[PET-OMAD-S (machine-learned potential)] CdZnSSe (space group R3m): elastic stiffness coefficient c44 = 18.43 GPa
[PET-OMat-S (machine-learned potential)] trigonal GeSi2 (space group P3m1, trigonal), -2% strain applied along the [0001] axis: volume = 21.1 Å³/atom
[HSE06] monoclinic HfSnTe2Se2 (space group C2, monoclinic): calculated lowest direct band-gap energy E_dir = 1.036 eV
[PBE+D4] monoclinic CdHgZn3Te5 (space group Cm, monoclinic), ε = +3% along [001], all other strain components zero: conduction-band effective mass = 0.04 mₑ
[LDA] tetragonal AgIn (space group P4/mmm, tetragonal), under biaxial strain of +3% in the (110) plane, other dimensions fixed: D(E) averaged from about 0.2 eV below to about 0.2 eV above E_F = 0.338 states/eV per atom, mean Fermi velocity ⟨v_F⟩ = 12.48 10⁵ m/s, E_strained − E_unstrained = 18.22 meV per atom, average in-plane stress (tensile positive) = 4.602 GPa
[PET-MAD-S 1.6 (machine-learned potential)] triclinic Ge5CSi10 (space group P1, triclinic): formation energy per atom = 0.10 eV per atom
[PBEsol] monoclinic Ag2In2Si (space group Cm, monoclinic): D(E) averaged from about 0.2 eV below to about 0.2 eV above E_F = 0.367 states/eV per atom
[HSE06@PBE] tetragonal PbZrO3 (space group P4mm, tetragonal): calculated lowest direct band-gap energy E_dir = 3.729 eV
[LDA] trigonal Si3CGe2 (space group P3m1, trigonal): unit cell dimension a = 3.615 Å, lattice parameter c = 9.046 Å, density = 3.918 g/cc, ⟨d_NN⟩ = 2.136 Å
[PBE] tetragonal LaAlO3 (space group I4/mcm, tetragonal): unit cell dimension a = 5.387 Å, lattice parameter c = 7.672 Å, density = 6.381 g/cc, ⟨d_NN⟩ = 2.042 Å, minimum first-shell distance around Al = 1.918 Å, longest Al bond length in the first coordination shell = 1.921 Å; vs expt.: LaAlO3 (perovskite, R-3c): density = 6.532 g/cm³ (from unit-cell volume)
[MACE-MPA-0 (machine-learned potential)] rutile SnO2 (space group P42/mnm), +1.6% biaxial strain in the (001) plane, other dimensions held: E_strained − E_unstrained = 6.802 meV per atom, average in-plane stress (tensile positive) = 5.202 GPa
[SevenNet-l3i5+D3(BJ) (machine-learned potential)] monoclinic AlInGa6P2As6 (space group Cm, monoclinic), +0.75% shear, axes [100] and [010]: E_strained − E_unstrained = 0.129 meV per atom, shear stress σ_s = 0.246 GPa
[PBEsol] cubic VSi (space group Fm-3m, cubic) (remark: without LO-TO splitting): highest Γ-point phonon frequency = 414 1/cm
[PBE] GdYBr6, isolated sheet, ε_biax = -1% in plane: calculated band gap E_g = 2.35 eV
[PBEsol] InSbTe3, isolated sheet, uniaxial Δa/a_0 = +1%, with a the shortest lattice vector: calculated band gap E_g = 0.35 eV
[PBE] B2 NiAl (space group Pm-3m, cubic): volume = 12.1 Å³/atom; vs expt.: volume = 11.96 Å³/atom (diffraction)
[PBE] rhombohedral Si3C (space group R3m, rhombohedral), -4.5% strain applied along the [1-100] axis: unit cell dimension a = 3.287 Å, lattice parameter c = 18.02 Å, density = 2.790 g/cc, ⟨d_NN⟩ = 2.012 Å, minimum first-shell distance around Si = 1.914 Å, longest Si bond length in the first coordination shell = 2.353 Å
[HSE06@PBE] CsRbHfF6 (space group P3m1), +2% uniaxial strain along [11-20]: calculated band gap E_g = 9.17 eV
[GW (G0W0@PBE)] 2H-SiC, initial structure: wurtzite: calculated band gap E_g = 3.15 eV; vs expt.: band gap = 3.2 eV (2H)
[PET-OMat-S (machine-learned potential)] rhombohedral CdMgC2S6 (space group R-3, rhombohedral): bulk modulus B_0 = 46 GPa
[HSE06] TiSe2, isolated sheet (remark: doubtful: this k-mesh is coarse for a metal): work function = 5.14 eV
[GW (G0W0@PBE)] layered alpha-LiAlO2, ε_biax = +1% in the (11-20) plane: calculated lowest direct band-gap energy E_dir = 9.554 eV
[rigid-ion Morse (force field)] orthorhombic GeSi3O8 (space group Immm, orthorhombic), under biaxial strain of +3% in the (010) plane, other dimensions fixed (remark: without LO-TO splitting): highest Γ-point phonon frequency = 961 1/cm
[PBE+D3(BJ)] cubic CsPbBr3 (space group Pm-3m, cubic), -1.6% strain applied along the [111] axis: E_strained − E_unstrained = 0.450 meV per atom, stress along the uniaxial loading direction (positive for tension) = -0.213 GPa
[PBE] monoclinic WMoO6 (space group P2_1/m, monoclinic), P = 8 GPa (remark: doubtful): minimum first-shell distance around O = 1.716 Å
[LDA] W2SSe3 (space group P-6m2), P-6m2 order with 15% unlike pairs (remark: doubtful: it includes the strain energy of another functional's geometry): energy difference ΔE with respect to the P-3m1 arrangement having 20% dissimilar-atom pairs = 1.071 meV per atom
[MACE-MPA-0 (machine-learned potential)] BaSrZr2O6 (space group P4/mmm): volume = 15.1 Å³/atom
[PBE0@PBE] orthorhombic Ga2AlAs3 (space group C222, orthorhombic): calculated band gap E_g = 1.95 eV
[vdW-DF-cx] orthorhombic CdInAlO4 (space group Imma, orthorhombic), ε_biax = +1.2% in the (001) plane: calculated band gap E_g = 1.27 eV
[PBEsol] FeZnO2 (space group C2/m) (remark: not the ground state): volume = 9.7 Å³/atom
[r²SCAN] cubic AlSb, ε_biax = -2.4% in the (001) plane (remark: without LO-TO splitting): highest Γ-point phonon frequency = 328 1/cm; vs expt.: unstrained AlSb (F-43m): highest zone-centre phonon = 319 cm⁻¹ (infrared reststrahlen reflectivity)
[LDA] B2 AgZn, ε = +2% along [111], all other strain components zero: D(E) averaged from about 0.2 eV below to about 0.2 eV above E_F = 0.240 states/eV per atom, mean Fermi velocity ⟨v_F⟩ = 14.65 10⁵ m/s, E_strained − E_unstrained = 3.846 meV per atom, stress along the uniaxial loading direction (positive for tension) = 4.235 GPa